Computed values

Crystal; Symmetry; Case; Method; Remark; IP [eV]; measured
rhombohedral Na₃LaCl₆(112̄0) surface; R3̄, rhombohedral; 3.5 Å thick; r²SCAN; -; 7.4; -
tetragonal CdZn₂SeTe₂(1 0 0) surface; I4̄m2, tetragonal; 4.3 Å thick; TASK; -; 5.5; -
tetragonal SrZnCl₄(0 0 1) surface; I4₁/a, tetragonal; 10.7 Å thick; GGA-PBEsol; -; 7.6; -
monoclinic Cs₂SrZn₂S₄(1 1 0) surface; C2/m, monoclinic; 11.8 Å thick; WC; -; 4.7; -
trigonal CsScCdBr₆(112̄0) surface; P312, trigonal; 10.5 Å thick; HSE06; -; 7.6; -
cubic thallium hexafluorogermanate(1 1 0) surface; Fm3̄m, cubic; 12.0 Å thick; r²SCAN; -; 8.1; -
monoclinic CuSe₂Cl; P2₁/c, monoclinic; 2D sheet, number of layers: 1; PBEsol+D3; -; 5.5; -
Sr2Ta2O7; C2/m; (110) surface, 11.2 Å film; vdW-DF3-opt1; -; 6.2; -
orthorhombic HgZn₃STe₃(0 1 0) surface; Amm2, orthorhombic; 8.5 Å thick; GGA-PBEsol; -; 5.1; -
monoclinic IrSiTe(0 1 0) surface; P2₁/c, monoclinic; 12.5 Å thick; TASK; -; 5.0; -
orthorhombic Fr₄RbBr₅(0 1 0) surface; Immm, orthorhombic; 10.9 Å thick; optPBE-vdW; -; 5.7; -
Hf2TiSiC4; P3m1; (11-20) surface, 6.8 Å film; HISS; -; 4.0; -
TlCdSb; -; slab cut parallel to the (010) plane, roughly 10 angstroms thick; optPBE-vdW; -; 4.2; -
chromia; -; slab cut parallel to the (010) plane, roughly 8 angstroms thick; HSE06; not the ground state; 5.4; -
rhombohedral CaHgBr₂(112̄0) surface; R3̄m, rhombohedral; 18.7 Å thick; HSE06; doubtful: the result may owe much to the strain of another method's geometry; 4.4; -
KNa2P; Fm-3m; (110) surface, 7.6 Å film; LDA; -; 2.7; -
cubic IrBiSe(0 0 1) surface; P2₁3, cubic; 9.4 Å thick; HSE06; -; 4.9; -
orthorhombic CsNa₂F₃(0 1 0) surface; Immm, orthorhombic; 11.4 Å thick; HSE12s; -; 7.8; -
rhombohedral Sb₂S₂Te; R3m, rhombohedral; 2D sheet, 2L; rVV10; doubtful; 4.6; -
hexagonal ordered LaAs₀.₅Sb₀.₅(112̄0) surface; P6₃/mmc, hexagonal; 8.8 Å thick; GGA-PBEsol; -; 3.3; -
titanium trisulfide; -; neutral antisite sulfur on the titanium sublattice (STi) in a sheet, 32-site supercell; HSE06; doubtful; 5.4; -
monoclinic Ga₃Al₂PAs₄(0 1 0) surface; Cm, monoclinic; 4.0 Å thick; GGA-PBEsol; -; 5.5; -
In2Ga2S3Te3; -; sheet; GGA-PBEsol; doubtful; 4.9; -
Pb4S2TeSe; -; sheet; HSE06@PBE; doubtful; 4.6; -
orthorhombic Mg₃SSe₂(1 0 0) surface; Immm, orthorhombic; 7.6 Å thick; EV93; -; 4.9; -
tetragonal cesium silver bismuth chloride(1 0 0) surface; I4/m, tetragonal; 3.8 Å thick; HSE06; -; 5.8; Cs2AgBiCl6 (Fm-3m): ionisation energy = 6 eV (film, UPS)
tetragonal BeZn₃Te₄(1 0 0) surface; I4̄2m, tetragonal; 14.9 Å thick; r²SCAN; -; 5.7; -
wurtzite cadmium selenide(101̄0) surface; P6₃mc, hexagonal; 7.5 Å thick; HSE06@PBE; -; 6.3; CdSe (wurtzite, P63mc): ionisation energy = 6.62 eV (photothreshold)
cubic calcium hexafluorotitanate(0 0 1) surface; Fm3̄m, cubic; 4.1 Å thick; SOGGA; -; 8.8; -
orthorhombic CsHg₂InSe₄(0 1 0) surface; I222, orthorhombic; 12.6 Å thick; HSE06; -; 6.3; -
InGa2N2As; Imm2; (100) surface, 3.4 Å film; GGA-PBEsol; -; 4.3; -
CdZn4S2Se3; Imm2; (100) surface, 3.9 Å film; HSE06; -; 6.5; -